Calculated properties

Q: What does DFT-LDA give for AgCuPdIn (F-43m) (remark: doubtful: it includes the strain energy of another functional's geometry)?
A: The E_f is -0.18 eV atom⁻¹.

Task: estimate the DFT (PBEsol) result for MnFeAs (P4/nmm) (+1% biaxial strain in the (001) plane).
Answer: lattice strain perpendicular to the (001) planes -0.657 %

Task: estimate the DFT-LDA result for La3Ti2N3O4 (I-4m2) (at 4 GPa).
Answer: effective mass of electrons 0.38 m₀

When Sc (P63/mmc) at ambient pressure is measured, the highest zone-centre phonon is 230.5 cm⁻¹ (inelastic neutron scattering).
Task: estimate the DFT (PBE) result for alpha-scandium (pressure: 1.5 GPa) (remark: without LO-TO splitting).
Answer: highest optical phonon frequency at Γ 235 cm^-1